When an isolated sheet of BiSb₅Te₉ (uniaxial strain of +2% in the sheet plane, transverse to the shortest primitive vector) is calculated with LAK, the calculated E_g^dir is 0.903 eV.

We ran DFT-PBE on Pb2AlNbO6 in P4/mmm (+1% biaxial strain in the (001) plane) and found that its calculated E_g^dir is 0.873 eV.

We ran PBE0 on MgGeTe₃ in Pm, no. 6 ((001) biaxial strain, ε = -1.2%) (remark: doubtful: the step to a band edge, which was taken from another method's bands, may not hold here) and found that its calculated E_g^dir is 1.540 eV.

When Zn₂Mg₅Se₇ in Immm, no. 71 is calculated with hybrid DFT (HSE06), the calculated E_g^dir is 1.480 eV.

When AgBiO2 in P4mm (on the lattice of AuBiO2) is calculated with PBE+U+D3 (remark: doubtful: the gap is so narrow that the bands may be crossed or inverted), the calculated E_g^dir is 0.546 eV.

When GaInCu₂O₄ in P3̄m1, no. 164 is calculated with hybrid DFT (HSE06), the calculated E_g^dir is 2.773 eV.

We ran r2SCANh on Be₄SnSSe₄ in Imm2, no. 44 and found that its calculated E_g^dir is 1.505 eV.

When an isolated sheet of GeSnSe₄ (lattice parameters set to ZrSnSe₄ values) is calculated with DFT (r2SCAN), the calculated E_g^dir is 0.813 eV.

We ran PBE0@PBE on HfSnW2N4O4 in Cm and found that its calculated E_g^dir is 3.739 eV.

We ran DFT (LDA) on MoWSe₄ in P6̄m2, no. 187 and found that its calculated E_g^dir is 1.389 eV. In the lab, MoWSe4 (alloy, P63/mmc) shows a smallest direct gap of 1.56 eV (optical absorption at room temperature).

We ran DFT-PBEsol on In₂YN₃ in Immm, no. 71 (lattice parameters set to YSc₂N₃ values) and found that its calculated E_g^dir is 0.800 eV.

We ran HSE06@PBE on HgBe3S3Se in P3m1 and found that its calculated E_g^dir is 0.998 eV.

We ran DFT-PBEsol on Li₂SbBiO₆ in R3, no. 146 and found that its calculated E_g^dir is 1.935 eV.

We ran DFT (LDA) on S in P3₁21, no. 152 ((112̄0) biaxial strain, ε = +2.4%) and found that its calculated E_g^dir is 1.673 eV.

We ran GW (G₀W₀@PBE) on 1T-HfSe₂ in P3̄m1, no. 164 ((0001) biaxial strain, ε = +3%) and found that its calculated E_g^dir is 2.066 eV. In the lab, unstrained HfSe2 (1T, P-3m1) shows a smallest direct gap of 2.02 eV (reflectivity).

When an isolated sheet of Bi₃SbSe₆ is calculated with DFT-PBE, the calculated E_g^dir is 1.103 eV.

We ran HSE06@PBE on Zr₂CaBaO₆ in I4̄2m, no. 121 (lattice parameters set to BaSrZr₂O₆ values) and found that its calculated E_g^dir is 5.485 eV.

When K₂ClI in P4/mmm, no. 123 is calculated with GW (G₀W₀@PBE), the calculated E_g^dir is 6.600 eV.

When MoWSe₂Te₂ in P3m1, no. 156 (pressure: 3 GPa) is calculated with hybrid DFT (HSE06), the calculated E_g^dir is 1.750 eV.

When MgGe₃O₄ in Amm2, no. 38 is calculated with HSE06@PBE, the calculated E_g^dir is 2.774 eV.

We ran hybrid DFT (HSE06) on Ga₂La₃Lu₃O₁₀ in Fmm2, no. 42 and found that its calculated E_g^dir is 1.569 eV.

We ran hybrid DFT (HSE06) on Zn₂Pb₂SeSTe₂ in P3m1, no. 156 and found that its calculated E_g^dir is 1.872 eV.

When GaIn₂AlN₄ in Cm, no. 8 is calculated with DFT (LDA), the calculated E_g^dir is 0.747 eV.

We ran HSE06@PBE on NbZrBaKO₆ in F4̄3m, no. 216 ((001) biaxial strain, ε = +0.8%) and found that its calculated E_g^dir is 4.170 eV.